Formula & Space group & Case & Functional & Remark & Result & expt. \\
\hline
In2Al6P5As3 & P3m1 & neutral In vacancy (next to 4 P), 64-atom cell & SCAN & doubtful & calculated maximum gap around the Fermi energy 0.999 eV & - \\
zinc-blende GaN & F-43m & Bi substituting for Ga, 1 in 27 & HSE06 & - & calculated maximum gap around the Fermi energy 1.367 eV; calculated energy gap between occupied and unoccupied states 1.074 eV & undoped GaN (zincblende, F-43m): band gap = 3.3 eV (0 K, direct) \\
Ag3 P1 Se4 & Pmn21 & Bi dopant on a P site, 1 in every 4 substituted & HSE06 & - & calculated maximum gap around the Fermi energy 0.908 eV; calculated energy gap between occupied and unoccupied states 0.675 eV & - \\
Al3 As2 In1 P2 & P-4m2 & - & sX-LDA & - & calculated maximum gap around the Fermi energy 1.663 eV; calculated energy gap between occupied and unoccupied states 1.663 eV & - \\
hafnium trisulfide & P21/m & - & HSE06+D3 & - & calculated maximum gap around the Fermi energy 1.925 eV; calculated energy gap between occupied and unoccupied states 1.925 eV & optical gap = 2.8 eV (ZrSe3 type, optical absorption) \\
C2 Cs1 Pt1 Rb1 & P3m1 & neutral vacancy on the Cs sublattice, 30-atom host supercell & r2SCAN+rVV10 & - & calculated maximum gap around the Fermi energy 1.294 eV; calculated energy gap between occupied and unoccupied states 0.000 eV & - \\
Bi1 Cl6 Y1 & C2 & S dopant on a Cl site (site 2 of 3), 1 in every 24 substituted & r2SCAN+D3(BJ) & - & calculated maximum gap around the Fermi energy 2.964 eV; calculated energy gap between occupied and unoccupied states 1.128 eV & - \\
MgZnSnO4 & Cm & F substituting for O (site 5 of 6), 1 in 16 & r2SCAN & - & calculated maximum gap around the Fermi energy 0.790 eV; calculated energy gap between occupied and unoccupied states 0.000 eV & - \\
Cd1 O6 Rb2 Se2 & R-3m & Sb dopant on a Se site, 1 in every 6 substituted & r2SCAN & - & calculated maximum gap around the Fermi energy 2.950 eV; calculated energy gap between occupied and unoccupied states 1.128 eV & undoped Cd1 O6 Rb2 Se2 (R-3m): band gap = 4.75 eV (powder, UV-vis diffuse reflectance) \\
Al2 As3 In4 P3 & P3m1 & - & r2SCAN+rVV10 & - & calculated maximum gap around the Fermi energy 1.125 eV; calculated energy gap between occupied and unoccupied states 1.125 eV & - \\
normal spinel magnesium aluminate & - & Cu dopant on a Mg site, doped with 12.5% copper & HSE06 & doubtful: the cells may differ in a second way, such as a distortion that only some of them made, so their differences needn't come from the stated change & calculated maximum gap around the Fermi energy 3.301 eV; calculated energy gap between occupied and unoccupied states 3.301 eV & - \\
Cs1 Li1 Mg1 S2 & I-4m2 & neutral vacancy on the Li sublattice, 25-atom host supercell & HSE06 & - & calculated maximum gap around the Fermi energy 3.974 eV; calculated energy gap between occupied and unoccupied states 0.195 eV; total spin moment per cell 1 Bohr magnetons; maximum local spin moment 0.175 Bohr magnetons & - \\